With DFT (LDA), we obtain for La3Te2S (P-3m1) (under 2 GPa pressure) an atomic volume of 28.3 Å^3/atom. With DFT (LDA), we obtain for delta-Pd2Al3 (P-3m1) (under 1.5 GPa pressure) a DOS near EF (about ±0.2 eV) of 0.225 states/eV per atom. With DFT-PBEsol, we obtain for Cu2O3 (Fdd2) a θD from the mean sound velocity of 444.1 K. Calculations on ScSbTi4O11 (Cm) with optPBE-vdW yield an E_f of -3.03 eV per atom. Calculations on Lu2S2Te (Immm) with PET-OMAD-S (machine-learned potential) (remark: without LO-TO splitting) yield a maximum zone-center phonon frequency (no LO-TO splitting) of 291 1/cm. Calculations on ordered CdS0.25Se0.5Te0.25 (Cmmm) with DFT-PBEsol yield an E_f of -0.42 eV per atom. Calculations on the strontium gallium silicide SrGaSi (I4_1md) with DFT-PBEsol yield a lowest zone-center optical phonon frequency (negative if imaginary) of 75.62 1/cm, a ρph(300 K) in the ab plane of 71.89 μΩ-cm, a ρc (phonon-limited, 300 K) of 67.52 μΩ-cm, an EPC constant λ of 1.065 and an electron MFP at 300 K of 2.779 nm. Calculations on Ta (Im-3m) (under uniaxial strain of +2.4% in the [111] direction) with MS-PBEl yield a DOS near EF (about ±0.2 eV) of 1.357 states/eV per atom, an average Fermi velocity of 5.950 10⁵ m/s, a direction-averaged Drude plasma frequency of 9.067 eV, a free-carrier plasma energy in the ab plane of 9.062 eV, an intraband plasma energy for polarisation parallel to the c axis of 9.076 eV and a directionally averaged resistivity–mean free path product of 4.139 10⁻¹⁶ Ω m². Measurements on unstrained Ta (Im-3m) find a plasma energy of 7.2 eV (295 K, Drude fit) and a plasma energy of 6.2 eV. With DFT-r2SCAN, we obtain for the lanthanum scandium selenide LaScSe2 (R-3m) an atomic volume of 24.1 Å^3/atom. Calculations on the palladium gold oxide PdAuO2 (P6_3/mmc) with PBEsol+DMFT yield a largest screened d-shell local moment in the paramagnetic phase of 0.061 μ_B, a largest instantaneous d-shell magnetic moment of 0.674 μ_B and a m*/m_band of 1.024. With PET-OMat-S (machine-learned potential), we obtain for Ba2Ni3 (P-3m1) (remark: without LO-TO splitting) a maximum zone-center phonon frequency (no LO-TO splitting) of 235 1/cm. With DFT-r2SCAN, we obtain for ordered BaMg0.5Cd0.5ZnSe3 (C2/m) an atomic volume of 26.0 Å^3/atom.